When HgBiAs in R3m is calculated with GGA-PBEsol, the average volume per atom is 27.5 Å^3/atom.
We ran optB88-vdW on AgPt₇Ge₂ in Cm and found that its average volume per atom is 17.0 Å^3/atom.
When ZnInAl₃ in Cm is calculated with HSE06 hybrid DFT, the average volume per atom is 19.6 Å^3/atom.
When Ti6BP2 in P-62m is calculated with GGA-PBEsol, the average volume per atom is 13.6 Å^3/atom.
When Ba₂CaSiO₅ in P4̄2m is calculated with r2SCAN meta-GGA, the average volume per atom is 16.7 Å^3/atom.
When RbAsCl₃F in P1 is calculated with GGA-PBEsol (remark: doubtful), the average volume per atom is 30.1 Å^3/atom.
We ran GGA-PBEsol on Na6AsPS8 in Pm and found that its average volume per atom is 26.3 Å^3/atom.
We ran PET-MAD-S 1.6 (machine-learned potential) on ordered CuS₀.₅Te₀.₅ in R3m and found that its average volume per atom is 20.7 Å^3/atom.
We ran GGA-PBEsol on BaRu₂P₂ in I4/mmm and found that its average volume per atom is 19.2 Å^3/atom.
We ran MS-PBEl on ordered In₀.₂Ga₀.₄Al₀.₄P in Imm2 and found that its average volume per atom is 21.7 Å^3/atom.
We ran GGA-PBEsol on TiW₅Sb₂ in P4̄m2 and found that its average volume per atom is 16.4 Å^3/atom.
We ran EAM (force field) on gamma titanium aluminide (uniaxial [001] strain of -3%) and found that its average volume per atom is 16.6 Å^3/atom.
When chalcopyrite zinc silicon arsenide is calculated with MS-B86bl, the average volume per atom is 21.8 Å^3/atom.
When ZrAuAl in Amm2 is calculated with GGA-PBEsol (remark: doubtful: it relaxed to a cell whose proportions differ from the given one's by over 8%), the average volume per atom is 18.1 Å^3/atom.
We ran r2SCAN meta-GGA on ScYN2 in P-3m1 and found that its average volume per atom is 13.1 Å^3/atom.
We ran DFT-LDA on Au2Cd3 in R-3m and found that its average volume per atom is 18.2 Å^3/atom.
When SnPb₅Te₆ in P3̄1m is calculated with DFT-LDA, the average volume per atom is 32.4 Å^3/atom.
We ran SCAN+rVV10 on Ga3AlN3P in P3m1 and found that its average volume per atom is 13.2 Å^3/atom.
When RbAg2RhF6 in R-3 (+1.6% biaxial strain in the (11-20) plane) is calculated with r2SCAN meta-GGA, the average volume per atom is 16.7 Å^3/atom.
We ran PET-OMat-S (machine-learned potential) on ZnPb2Br5Cl in Cm and found that its average volume per atom is 35.4 Å^3/atom.
We ran GGA-PBEsol on dicesium hexachloroplutonate in P3̄m1 ((112̄0) in-plane biaxial strain of +1.6%) and found that its average volume per atom is 32.2 Å^3/atom. Experimentally, unstrained Cs2PuCl6 (P-3m1) has a volume of 32.26 Å³/atom (diffraction).
When MoPt₃ in I4/mmm is calculated with EAM (force field), the average volume per atom is 15.4 Å^3/atom.
We ran PET-MAD-S 1.6 (machine-learned potential) on Nb6PtAl in Pm-3 and found that its average volume per atom is 17.5 Å^3/atom.
When L21 HfCu₂Al is calculated with r²SCAN+SOC, the average volume per atom is 14.6 Å^3/atom.